Within PBEsol, BaLuF5 [P4/mmm] is found to have an elastic constant C13 of 57.47 GPa, an elastic constant C33 of 132.8 GPa, an elastic constant C44 of 44.21 GPa, a Poisson's ratio (Hill average) of 0.278, a longitudinal speed of sound in a polycrystal of 4.805 km/s and a transverse speed of sound in a polycrystal of 2.664 km/s.
CsCu3SSe [P3m1] was studied in PBEsol, where its elastic constant C13 equals 14.18 GPa, its elastic constant C33 equals 20.48 GPa, its elastic constant C44 equals 15.46 GPa, its Poisson's ratio (Hill average) equals 0.282, its longitudinal speed of sound in a polycrystal equals 2.692 km/s and its transverse speed of sound in a polycrystal equals 1.483 km/s.
Within PBEsol, SrCO3 [R3m] is found to have an elastic constant C13 of 31.90 GPa, an elastic constant C33 of 52.74 GPa, an elastic constant C44 of 22.66 GPa, a Poisson's ratio (Hill average) of 0.262, a longitudinal speed of sound in a polycrystal of 5.040 km/s and a transverse speed of sound in a polycrystal of 2.861 km/s. Experiment gives SrCO3 (Pnma) a longitudinal speed of sound of 5.3 km/s (isotropic average from Brillouin elastic constants) and a transverse speed of sound of 2.8 km/s (isotropic average from Brillouin elastic constants).
TaMoCN [R3m] was studied in PBEsol, where its elastic constant C13 equals 203.9 GPa, its elastic constant C33 equals 404.2 GPa, its elastic constant C44 equals 25.58 GPa, its Drude plasma energy (mean over directions) equals 5.660 eV, its Drude plasma energy (in the basal plane) equals 6.675 eV and its Drude plasma energy (along c) equals 2.644 eV.
RbLi2ScAs2 [P-3m1] was studied in LDA, where its elastic constant C13 equals 25.50 GPa, its elastic constant C33 equals 62.29 GPa, its elastic constant C44 equals 23.80 GPa, its Poisson's ratio (Hill average) equals 0.228, its longitudinal speed of sound in a polycrystal equals 4.571 km/s and its transverse speed of sound in a polycrystal equals 2.712 km/s.
L11 AgSbTe2 was studied in PBEsol, where its elastic constant C13 equals 52.03 GPa, its elastic constant C33 equals 75.89 GPa, its elastic constant C44 equals 30.44 GPa, its Poisson's ratio (Hill average) equals 0.341, its longitudinal speed of sound in a polycrystal equals 3.469 km/s and its transverse speed of sound in a polycrystal equals 1.703 km/s. As measured, AgSbTe2 (alloy, Fm-3m) has a longitudinal speed of sound of 2.758 km/s (97% dense, ultrasonic pulse-echo) and a transverse speed of sound of 1.629 km/s (97% dense, ultrasonic pulse-echo).
Within PBEsol, CsLiSe [P4/nmm] is found to have an elastic constant C13 of 14.12 GPa, an elastic constant C33 of 28.65 GPa, an elastic constant C44 of 10.77 GPa, a Poisson's ratio (Hill average) of 0.241, a longitudinal speed of sound in a polycrystal of 2.973 km/s and a transverse speed of sound in a polycrystal of 1.736 km/s.
YIr2Zn [R3m] was studied in PBEsol, where its elastic constant C13 equals 72.48 GPa, its elastic constant C33 equals 113.5 GPa, its elastic constant C44 equals 42.45 GPa, its Poisson's ratio (Hill average) equals 0.330, its longitudinal speed of sound in a polycrystal equals 3.994 km/s and its transverse speed of sound in a polycrystal equals 2.013 km/s.
Within PBEsol, SrPbCl4 [P4/mmm] is found to have an elastic constant C13 of 24.05 GPa, an elastic constant C33 of 74.12 GPa, an elastic constant C44 of 8.94 GPa, a Poisson's ratio (Hill average) of 0.347, a longitudinal speed of sound in a polycrystal of 3.665 km/s and a transverse speed of sound in a polycrystal of 1.773 km/s.
BiTeF [P3m1] was studied in rVV10, where its elastic constant C13 equals 27.31 GPa, its elastic constant C33 equals 29.61 GPa, its elastic constant C44 equals 12.54 GPa and its Poisson's ratio (Hill average) equals 0.318.
BaHN [I4mm] was studied in optB88-vdW, where its elastic constant C13 equals 24.85 GPa, its elastic constant C33 equals 102.4 GPa, its elastic constant C44 equals 10.69 GPa, its Poisson's ratio (Hill average) equals 0.305, its longitudinal speed of sound in a polycrystal equals 4.084 km/s and its transverse speed of sound in a polycrystal equals 2.161 km/s.
Within PBEsol, YPtAs [P-6m2] is found to have an elastic constant C13 of 68.69 GPa, an elastic constant C33 of 129.5 GPa, an elastic constant C44 of 49.48 GPa, a Drude plasma energy (mean over directions) of 4.184 eV, a Drude plasma energy (in the basal plane) of 3.826 eV and a Drude plasma energy (along c) of 4.823 eV.
Within PBEsol, Sr3As2 [P-3m1] is found to have an elastic constant C13 of 29.57 GPa, an elastic constant C33 of 33.81 GPa, an elastic constant C44 of 28.81 GPa, a Poisson's ratio (Hill average) of 0.293, a longitudinal speed of sound in a polycrystal of 3.694 km/s and a transverse speed of sound in a polycrystal of 2.000 km/s.
Within PBEsol, BeCdSi2As4 [I-4] is found to have an elastic constant C13 of 54.77 GPa, an elastic constant C33 of 112.9 GPa, an elastic constant C44 of 54.52 GPa, a Poisson's ratio (Hill average) of 0.259, a longitudinal speed of sound in a polycrystal of 5.284 km/s and a transverse speed of sound in a polycrystal of 3.016 km/s.
Within PBEsol, TaNiTi2 [P4/mmm] is found to have an elastic constant C13 of 162.0 GPa, an elastic constant C33 of 157.7 GPa, an elastic constant C44 of 81.48 GPa, a Drude plasma energy (mean over directions) of 4.492 eV, a Drude plasma energy (in the basal plane) of 4.987 eV and a Drude plasma energy (along c) of 3.285 eV.
Within PBEsol, Sr2AlO3H [I4mm] is found to have an elastic constant C13 of 59.44 GPa, an elastic constant C33 of 149.7 GPa, an elastic constant C44 of 54.80 GPa, a Poisson's ratio (Hill average) of 0.241, a longitudinal speed of sound in a polycrystal of 6.388 km/s and a transverse speed of sound in a polycrystal of 3.732 km/s.
Within PBEsol, TiZrAg [I4mm] is found to have an elastic constant C13 of 107.7 GPa, an elastic constant C33 of 150.3 GPa, an elastic constant C44 of 72.33 GPa, a Drude plasma energy (mean over directions) of 3.684 eV, a Drude plasma energy (in the basal plane) of 3.414 eV and a Drude plasma energy (along c) of 4.171 eV.
CdHgZn2Te4 [I-4] was studied in PBEsol, where its elastic constant C13 equals 37.96 GPa, its elastic constant C33 equals 60.26 GPa, its elastic constant C44 equals 25.38 GPa, its Poisson's ratio (Hill average) equals 0.321, its longitudinal speed of sound in a polycrystal equals 3.317 km/s and its transverse speed of sound in a polycrystal equals 1.702 km/s.
Within PBEsol, MgZn4Te5 [I-4m2] is found to have an elastic constant C13 of 37.89 GPa, an elastic constant C33 of 66.41 GPa, an elastic constant C44 of 25.42 GPa, a Poisson's ratio (Hill average) of 0.312, a longitudinal speed of sound in a polycrystal of 3.736 km/s and a transverse speed of sound in a polycrystal of 1.954 km/s.
Within PBEsol, RhNiZn2 [P4/mmm] is found to have an elastic constant C13 of 163.8 GPa, an elastic constant C33 of 236.4 GPa, an elastic constant C44 of 125.5 GPa, a Poisson's ratio (Hill average) of 0.316, a longitudinal speed of sound in a polycrystal of 5.456 km/s and a transverse speed of sound in a polycrystal of 2.830 km/s.
Y3Co2Zn [P4/mmm] was studied in PBEsol, where its elastic constant C13 equals 54.57 GPa, its elastic constant C33 equals 128.2 GPa, its elastic constant C44 equals 35.88 GPa, its largest spin moment on one atom equals 0.567 μB, its Poisson's ratio (Hill average) equals 0.292 and its longitudinal speed of sound in a polycrystal equals 4.577 km/s.
In3Ga2Al2As7 [I-4m2] was studied in HISS, where its elastic constant C13 equals 53.64 GPa, its elastic constant C33 equals 112.0 GPa, its elastic constant C44 equals 53.06 GPa, its Poisson's ratio (Hill average) equals 0.260, its Vickers hardness (empirical estimate) equals 6.304 GPa and its longitudinal speed of sound in a polycrystal equals 5.022 km/s.
InGaAl2Sb4 [P-4m2] was studied in r2SCAN, where its elastic constant C13 equals 36.70 GPa, its elastic constant C33 equals 78.23 GPa, its elastic constant C44 equals 37.55 GPa, its Poisson's ratio (Hill average) equals 0.254, its Vickers hardness (empirical estimate) equals 4.493 GPa and its longitudinal speed of sound in a polycrystal equals 4.287 km/s.
Within PBEsol, MgAs2 [I4122] is found to have an elastic constant C13 of 31.27 GPa, an elastic constant C33 of 85.30 GPa, an elastic constant C44 of 22.47 GPa and a Poisson's ratio (Hill average) of 0.324.
Sr5Sb2OTe [P4/mmm] was studied in HSE06, where its elastic constant C13 equals 20.23 GPa, its elastic constant C33 equals 74.31 GPa, its elastic constant C44 equals 20.11 GPa, its Poisson's ratio (Hill average) equals 0.236, its longitudinal speed of sound in a polycrystal equals 3.996 km/s and its transverse speed of sound in a polycrystal equals 2.349 km/s.
Within PBEsol, Pb4SSeTe2 [R3m] is found to have an elastic constant C13 of 39.10 GPa, an elastic constant C33 of 70.53 GPa, an elastic constant C44 of 46.88 GPa, a Poisson's ratio (Hill average) of 0.260, a longitudinal speed of sound in a polycrystal of 3.274 km/s and a transverse speed of sound in a polycrystal of 1.865 km/s.
Within PBEsol, HfAu3 [I4/mmm] is found to have an elastic constant C13 of 165.8 GPa, an elastic constant C33 of 207.5 GPa, an elastic constant C44 of 86.04 GPa, a Drude plasma energy (mean over directions) of 5.457 eV, a Drude plasma energy (in the basal plane) of 5.838 eV and a Drude plasma energy (along c) of 4.601 eV.
ZnZr2Sn [I4/mmm] was studied in HSE06, where its elastic constant C13 equals 79.86 GPa, its elastic constant C33 equals 163.4 GPa, its elastic constant C44 equals 91.41 GPa, its Poisson's ratio (Hill average) equals 0.273, its longitudinal speed of sound in a polycrystal equals 4.931 km/s and its transverse speed of sound in a polycrystal equals 2.755 km/s.
Within PBEsol, NaHgBiS4 [I-4] is found to have an elastic constant C13 of 11.52 GPa, an elastic constant C33 of 14.04 GPa, an elastic constant C44 of 2.11 GPa, a Poisson's ratio (Hill average) of 0.432 and a longitudinal speed of sound in a polycrystal of 1.844 km/s.
Ag2InBSe4 [I-4] was studied in PBEsol, where its elastic constant C13 equals 57.47 GPa, its elastic constant C33 equals 79.10 GPa, its elastic constant C44 equals 15.34 GPa, its Poisson's ratio (Hill average) equals 0.388, its longitudinal speed of sound in a polycrystal equals 3.819 km/s and its transverse speed of sound in a polycrystal equals 1.633 km/s.
HgBe4S5 [I-4m2] was studied in HSE06, where its elastic constant C13 equals 65.25 GPa, its elastic constant C33 equals 153.0 GPa, its elastic constant C44 equals 60.97 GPa, its Poisson's ratio (Hill average) equals 0.257, its longitudinal speed of sound in a polycrystal equals 6.247 km/s and its transverse speed of sound in a polycrystal equals 3.573 km/s.
CsLiCdTe2 [I-4m2] was studied in PBEsol, where its elastic constant C13 equals 12.30 GPa, its elastic constant C33 equals 29.65 GPa, its elastic constant C44 equals 11.55 GPa, its Poisson's ratio (Hill average) equals 0.247, its longitudinal speed of sound in a polycrystal equals 2.675 km/s and its transverse speed of sound in a polycrystal equals 1.551 km/s.